compound & symmetry & system & observed & method & remark & result \\
\hline
MnFe8Pd2Ni & Pmm2 & uniaxial strain ∥ [001]: +2.4% & - & GGA-PBEsol & doubtful & net spin moment 1.34 μB per atom \\
FeCo4Pt6Rh & Pmm2 & - & - & SevenNet-l3i5 (machine-learned potential) & - & cell volume per atom 13.7 Å³/atom \\
PdSeBr & C2/m & at the lattice parameters of PdSBr & - & vdW-DF-cx & doubtful & directional harmonic mean hole mass ⟨1/mh*⟩⁻¹ 1.536 m_e \\
Ti2Nb4Ni9 & Cm & - & - & r²SCAN & - & cell parameter a 8.439 Å; lattice constant b 11.04 Å; unit-cell edge length c 5.963 Å; density 8.400 g/cm³; average nearest-neighbor distance 2.508 Å; lattice angle β of the conventional cell 134.9 degrees \\
CoPd5 & P-62m & parallel (FM) spin order & - & TM & - & D(E) averaged from about 0.4 eV below to about 0.4 eV above EF 1.227 states/eV per atom; degree of spin polarisation around EF -46.94 %; highest spin magnetic moment among all atomic sites 2.243 Bohr magnetons \\
SrPd2SnP & I4mm & +2.4% biaxial strain in the (001) plane & - & MS2 & - & D(E) averaged from about 0.2 eV below to about 0.2 eV above EF 0.405 states/eV per atom \\
SrZrSO6 & P312 & - & - & TASK & doubtful & directional harmonic mean hole mass ⟨1/mh*⟩⁻¹ 3.511 m_e \\
CrPd6Zn & P4/mmm & ++− spin pattern & - & r²SCAN & doubtful & E − E(FM start) -49.20 meV per Cr atom \\
NbPtCu4 & F-43m & +3.6% (001) biaxial strain & - & SG4 & - & D(E) averaged from about 0.2 eV below to about 0.2 eV above EF 0.606 states/eV per atom; E_strain 31.67 meV/atom; avg. in-plane stress (+ = tension) 10.76 GPa \\
NbPtSTe3 & P3m1 & - & - & rVV10 & - & E_form -0.44 eV per atom \\
Sr2PbSb2 & Cmc21 & - & - & MACE-MPA-0 (machine-learned potential) & - & E_form -0.72 eV per atom \\
Sc2Ge2O7 & C2/c & - & - & GGA-PBEsol & - & E_form -2.62 eV per atom \\
L12 Fe3Ga & Pm-3m & +2% uniaxial strain along [110], other dimensions held & unstrained Fe3Ga (Fm-3m): ordered moment 2.5 μB (for Fe) & r²SCAN & - & D(E) averaged from about 0.2 eV below to about 0.2 eV above EF 0.426 states/eV per atom; ⟨vF⟩ 3.558 10⁵ m/s; degree of spin polarisation around EF -36.59 %; highest spin magnetic moment among all atomic sites 2.612 Bohr magnetons; E_strain 4.420 meV/atom; stress along the uniaxial loading direction (positive for tension) 5.457 GPa \\
Sn3SiC & Ima2 & - & - & DFT-LDA & doubtful: it includes the strain energy of another functional's geometry & E_form 0.39 eV per atom \\
Y2Co4In3 & P-3m1 & - & - & PET-OMat-S (machine-learned potential) & - & bulk modulus B 92 GPa \\
Pb3HgTe4 & P1 & ordered P1 structure with 46% unlike-atom pairs & - & r²SCAN & - & cell volume per atom 34.8 Å³/atom \\